Relaxed structures from a DFT study of AlAs (F-43m) with Cd on 3.12% of the Al sites (6.8×10²⁰ cm⁻³); periodic array of neutral dopants, at the undoped r2SCAN lattice

They can include metastable forms, forms that only their symmetry keeps from distorting, and reference structures, such as a clean host or a free molecule. Many lattices were held, and may come from another functional.

A doped cell (31 Al, 32 As and 1 Cd atoms), relaxed in r2SCAN on the undoped crystal's lattice:
64
Lattice="11.3574 0 0 0 11.3574 0 0 0 11.3574" pbc="T T T"
Cd 0 0 0
Al 5.679 0 0
Al 2.852 2.852 0.011
Al 0 5.679 0
Al 5.679 5.679 0
Al 8.505 8.505 0.011
As 7.102 1.419 1.419
As 4.273 4.273 1.425
As 9.939 4.256 1.419
As 1.419 7.102 1.419
As 7.085 7.085 1.425
As 4.256 9.939 1.419
As 1.499 1.499 1.499
As 9.859 9.859 1.499
Al 5.681 2.837 2.837
Al 2.837 5.681 2.837
Al 8.52 5.676 2.837
Al 5.676 8.52 2.837
Al 2.852 0.011 2.852
Al 0.011 2.852 2.852
Al 11.347 8.505 2.852
Al 8.505 11.347 2.852
As 4.273 1.425 4.273
As 9.939 1.419 4.256
As 1.425 4.273 4.273
As 7.099 4.259 4.259
As 4.259 7.099 4.259
As 9.933 7.085 4.273
As 1.419 9.939 4.256
As 7.085 9.933 4.273
Al 0 0 5.679
Al 5.679 0 5.679
Al 2.837 2.837 5.681
Al 8.52 2.837 5.676
Al 0 5.679 5.679
Al 5.679 5.679 5.679
Al 2.837 8.52 5.676
Al 8.52 8.52 5.681
As 1.419 1.419 7.102
As 7.085 1.425 7.085
As 4.259 4.259 7.099
As 9.933 4.273 7.085
As 1.425 7.085 7.085
As 7.099 7.099 7.099
As 4.273 9.933 7.085
As 9.939 9.939 7.102
Al 8.505 0.011 8.505
Al 5.676 2.837 8.52
Al 11.347 2.852 8.505
Al 2.837 5.676 8.52
Al 8.52 5.681 8.52
Al 0.011 8.505 8.505
Al 5.681 8.52 8.52
Al 2.852 11.347 8.505
As 4.256 1.419 9.939
As 9.859 1.499 9.859
As 1.419 4.256 9.939
As 7.085 4.273 9.933
As 4.273 7.085 9.933
As 9.939 7.102 9.939
As 1.499 9.859 9.859
As 7.102 9.939 9.939
Al 8.505 2.852 11.347
Al 2.852 8.505 11.347
